| Compound | Symmetry | Case | Functional | Remark | Result | observed |
|---|---|---|---|---|---|---|
| MnIrBr6 | C2/c | - | rev-vdW-DF2 | - | formation enthalpy -0.71 eV per atom | - |
| nickel hydride | Fm-3m | - | PW91 | - | average Fermi velocity 4.097 10⁵ m/s | - |
| MgCdZnS<sub>3</sub> | P3m1 | selenium at the sulfur position (SeS) (next to 3 Cd and 3 Zn), 1 in 12 | DFT-PBE | doubtful: it includes the strain energy of another functional's geometry | substitution energy 0.23 eV | - |
| Ta<sub>2</sub>F | Fmmm | selenium at the fluorine position (SeF), 1 in 12 | rev-vdW-DF2 | doubtful: it includes the strain energy of another functional's geometry | substitution energy 2.59 eV | - |
| ordered InSe<sub>0.5</sub>S<sub>0.5</sub> | R3m | 2D sheet, 2 layers | TPSS | doubtful | electron affinity χ 4.73 eV | - |
| alpha-titanium trichloride | R-3 | - | DFT-PBE | - | maximum atom-resolved spin moment 0.809 μ_B | - |
| CsK<sub>3</sub>Pb<sub>2</sub>O<sub>6</sub> | Pm | - | DFT-PBEsol | - | calculated electronic band gap 1.37 eV | - |
| GaB<sub>2</sub>As<sub>3</sub>(100) | Imm2 | 3.6 Å film | PBE0@PBE | - | calculated electronic band gap 2.92 eV | - |
| ordered W<sub>0.25</sub>Mo<sub>0.75</sub>N | P-3m1 | neutral molybdenum monovacancy (VMo) (site 2 of 2), 32-atom cell, from the pure elements | DFT-PBE | doubtful: it includes the strain energy of another functional's geometry | defect formation enthalpy ΔH<sub>f</sub> -0.46 eV | - |
| TiWSi<sub>4</sub>(110) | F222 | 6.0 Å film | DFT (LDA) | - | electronic density of states near the Fermi level (within about 0.2 eV) 0.632 states/eV per atom | - |
| silicon carbide | P6<sub>3</sub>/mmc | - | DFT-PBEsol | - | unit-cell parameter a 2.859 Å; c-axis lattice parameter 4.746 Å; density 3.963 g/cc; average nearest-neighbour interatomic distance 2.033 Å; shortest interatomic distance 2.033 Å | SiC (6H, P63mc): density 3.21 g/cm³ (calculated from cell, X-ray) |
| beta-silicon nitride | P6<sub>3</sub>/m | neutral nitrogen monovacancy (VN) (site 1 of 2), 28-atom cell | DFT-PBEsol | doubtful | total magnetic moment per cell 0.306 μ_B; maximum atom-resolved spin moment 0.043 μ_B | - |
| ordered NiSi<sub>0.5</sub>Ge<sub>0.5</sub> | Pmc2<sub>1</sub> | - | PET-OMat-S (machine-learned potential) | - | B<sub>0</sub> 148 GPa | - |
| TiMoS<sub>3</sub>Te | P3m1 | neutral sulfur monovacancy (VS) (site 1 of 3), 24-atom cell | DFT-r2SCAN | - | electronic density of states near the Fermi level (within about 0.4 eV) 0.260 states/eV per atom; maximum atom-resolved spin moment 0.000 μ_B | - |
| ordered CdSe<sub>0.5</sub>S<sub>0.5</sub> | P-4m2 | - | revPBE+D3(BJ) | - | calculated electronic band gap 0.91 eV | - |
| ordered CdSe<sub>0.8</sub>Te<sub>0.2</sub>(100) | I-4m2 | 4.5 Å film | revPBE | - | calculated electronic band gap 1.87 eV | CdSe0.8Te0.2 (alloy, P63mc): band gap 1.56 eV (film, optical absorption) |